{"compound": "GaCoV2", "space_group": "No. 40", "method": "MACE-MPA-0 (machine-learned potential)", "bulk modulus B_0 [GPa]": 158}
{"compound": "FeRuSr2O6", "space_group": "No. 12", "method": "PBEsol", "remark": "doubtful", "atomic volume [Å³/atom]": 11.5}
{"compound": "PuNa3O4", "space_group": "No. 69", "system": "(001) plane strained biaxially by +1.2%", "method": "PBEsol", "remark": "doubtful: the result may have an error that comes from the set-up or the analysis", "maximum first-shell Na–neighbour separation r_max [angstrom]": 2.436}
{"compound": "Zn3Mn2Hf", "space_group": "No. 123", "method": "r2SCAN", "remark": "not the ground state", "elastic constant C13 [GPa]": 89.32, "elastic constant C33 [GPa]": 98.43, "elastic constant C44 [GPa]": 94.69, "maximum spin magnetic moment on a single atom [μB]": 3.893, "isotropic Poisson ratio (VRH)": 0.312}
{"compound": "ZrO2", "space_group": "No. 152", "system": "at the lattice parameters of TiO2", "method": "AM05+U", "remark": "doubtful", "electron band mass [m0]": 0.64}
{"compound": "Au2Ag2Ga", "space_group": "C2/c", "method": "r2SCAN", "E_form [eV per atom]": -0.07}
{"compound": "LuAsSb", "space_group": "No. 129", "method": "PBEsol", "E_form [eV per atom]": -0.69}
{"compound": "Al10Cu2Rh3Pt", "space_group": "No. 38", "system": "at the lattice parameters of Ag3PtCu2Al10", "method": "r2SCAN", "avg. NN distance r_NN [angstrom]": 2.611, "⟨d_NN⟩ (Rh site, 12-fold coordination) [angstrom]": 2.712}
{"compound": "Sn2Ta2S7Se", "space_group": "No. 156", "method": "TM", "remark": "doubtful: it includes the strain energy of another functional's geometry", "E_form [eV per atom]": -0.77}
{"compound": "Cr10W", "space_group": "No. 12", "system": "(010) plane strained biaxially by +0.5%", "method": "HSE06", "calculated band gap [eV]": 0.00}
{"compound": "Ag3AsS4", "space_group": "Pmn21", "method": "PET-OMat-S+D3(BJ) (machine-learned potential)", "atomic volume [Å³/atom]": 21.7, "expt.": "volume 22.33 Å³/atom (diffraction)"}
{"compound": "Cd3SiS2F6", "space_group": "No. 164", "method": "HSE06+D3", "calculated minimum vertical band gap [eV]": 4.213}